vdW-DF3-opt2 run on KNa2VO4 [No. 121], external pressure of 5 GPa (remark: without LO-TO splitting) finished: highest zone-center phonon = 828 cm⁻¹
r2SCAN run on InGaTe [No. 156], uniaxial [0001] strain of -1% (remark: without LO-TO splitting) finished: highest zone-center phonon = 134 cm⁻¹
PBEsol run on Sr2YLaIr [No. 123] (remark: without LO-TO splitting) finished: highest zone-center phonon = 166 cm⁻¹
r2SCAN run on RbI2 [I4/mmm] (remark: without LO-TO splitting) finished: highest zone-center phonon = 158 cm⁻¹
r2SCAN run on tetragonal CaWO4, [110]–[001] shear strain: +2.25% (remark: without LO-TO splitting) finished: highest zone-center phonon = 925 cm⁻¹; vs experiment: unstrained CaWO4 (I41/a): highest zone-centre phonon 910 cm⁻¹ (spontaneous Raman)
r2SCAN run on CdZn4SSe4 [R3m] (remark: without LO-TO splitting) finished: highest zone-center phonon = 317 cm⁻¹
WC run on PdSe2 [P21/c] (remark: doubtful: the cell's symmetry or starting geometry may have kept it from a lower structure; without LO-TO splitting) finished: highest zone-center phonon = 236 cm⁻¹; vs experiment: PdSe2 (orthorhombic puckered pentagonal layered, Pbca): highest zone-centre phonon 271.5 cm⁻¹ (300 K, Raman)
PBEsol run on Ca3SnF2 [No. 63], -0.8% (001) biaxial strain (remark: without LO-TO splitting) finished: highest zone-center phonon = 400 cm⁻¹
r2SCAN run on Ga2NAs [No. 156] (remark: without LO-TO splitting) finished: highest zone-center phonon = 623 cm⁻¹
rVV10 run on Ti3S2Se4 [No. 164] (remark: without LO-TO splitting) finished: highest zone-center phonon = 344 cm⁻¹
PBEsol run on Fe2CrCSn [No. 123], uniaxial [001] strain of -1.5% (remark: without LO-TO splitting) finished: highest zone-center phonon = 703 cm⁻¹
PET-OMAD-S (machine-learned potential) run on In2Ga2AsP3 [No. 156], using the In2Al2AsP3 cell parameters (remark: without LO-TO splitting) finished: highest zone-center phonon = 351 cm⁻¹
PBEsol run on InAsS4 [I-4] (remark: without LO-TO splitting) finished: highest zone-center phonon = 401 cm⁻¹
PBEsol run on ordered Cd0.6Mg0.4Se [No. 160], [1-100]–[11-20] shear strain: +3.6% (remark: without LO-TO splitting) finished: highest zone-center phonon = 303 cm⁻¹
PET-MAD-S 1.6 (machine-learned potential) run on Ti2VPd [P42/mmc] (remark: without LO-TO splitting) finished: highest zone-center phonon = 326 cm⁻¹
PBEsol run on ZrFeRhGa [No. 216], external pressure of 6 GPa (remark: without LO-TO splitting) finished: highest zone-center phonon = 240 cm⁻¹